First-principles data

compound  space group  method  remark  volume per atom [Å³/atom]  observed
defect chalcopyrite zinc indium telluride  -  DFT (PBEsol)  -  33  -
hexagonal pentatitanium trisilicide  -  LAK  -  16  volume = 15.57 Å³/atom (diffraction)
Ni2NbSn  Fm-3m  r²SCAN+D3  -  14  volume = 14.74 Å³/atom (diffraction)
half-Heusler titanium cobalt antimonide  No. 216  r²SCAN+D4  -  17  -
orthorhombic BaF₄Fe  No. 36  PBE+U  -  16  volume = 15.33 Å³/atom (diffraction)
tetragonal WOCl₄ (tungsten tetrachloride oxide)  No. 79  B3LYP  it relaxed far from the starting structure  47  volume = 23.94 Å³/atom (diffraction)
cubic Co₃O₄ (cobaltosic oxide)  No. 227  revPBE  -  10  volume = 9.43 Å³/atom (301 K, diffraction)
BaSm2CuO5  Pnma  BLYP  -  15  volume = 14.42 Å³/atom (diffraction)
orthorhombic EuGeS₄Zn  No. 70  vdW-DF-cx  -  22  volume = 23.04 Å³/atom (296 K, diffraction)
AlB2-type lutetium diboride  No. 191  r²SCAN+rVV10  -  11  volume = 11.26 Å³/atom (diffraction)
orthorhombic molybdenum hemicarbide  -  DFT (PBEsol)  -  12  -
Er3Al5O12  Ia-3d  r²SCAN+D4  -  11  volume = 10.72 Å³/atom (102 K, diffraction)
Yb2Ti2O7  Fd-3m  PBE+D3  -  12  volume = 11.48 Å³/atom (293 K, diffraction)
tetragonal YCrO₄ (yttrium chromate(V))  No. 141  HSEsol  -  13  volume = 13.17 Å³/atom (diffraction)
Cr3C2  Pnma  HSEsol  -  9  volume = 9.02 Å³/atom (diffraction)
wurtzite-derived zinc silicon nitride  -  MS2  -  10  -
tetragonal Ge₃Ta₅  No. 140  PBE+D3  -  16  -
beta′-AlNi₂Ti  -  DFT (PBE)  -  13  -
monoclinic Hg₃S₄Tl₂  No. 15  HSE06+D3  -  25  volume = 25.07 Å³/atom (293 K, diffraction)
C15 YIr2  Fd-3m  B3LYP  -  18  volume = 17.75 Å³/atom (diffraction)
La3CuO2S3  Pnma  optB86b-vdW  -  19  volume = 19.20 Å³/atom (diffraction)
cubic trihafnium tetranitride  No. 220  revTPSS  -  11  volume = 10.75 Å³/atom (diffraction)
cubic barium zirconium oxide  No. 221  DFT (PBEsol)  -  15  volume = 14.73 Å³/atom (diffraction)
orthorhombic Au₃Tm  No. 59  vdW-DF-cx  -  19  volume = 18.83 Å³/atom (diffraction)
o-silicon monophosphide  -  LAK  -  22  volume = 20.64 Å³/atom (293 K, diffraction)
cubic NaClO₃ (sodium chlorate)  No. 198  revPBE+D3  -  15  volume = 14.12 Å³/atom (diffraction)
orthorhombic germanium(II) selenide  -  revTPSS  -  23  volume = 22.91 Å³/atom (diffraction)
hydrophilite (calcium dichloride)  -  PET-MAD (a learned potential that was trained on r²SCAN), at its own relaxed structure and not DFT's  -  28  volume = 28.09 Å³/atom (diffraction)
orthorhombic CdEuGeSe₄  No. 40  HSEsol  -  27  -
thortveitite-type Mn2P2O7  C2/m  PBE+D3  D3 may have made this false  12  volume = 11.45 Å³/atom (diffraction)
triclinic Nb₂S₁₁Tl₄  No. 2  r2SCAN meta-GGA  -  27  volume = 25.44 Å³/atom (diffraction)
layered LiO₂V  -  r²SCAN+rVV10  -  9  -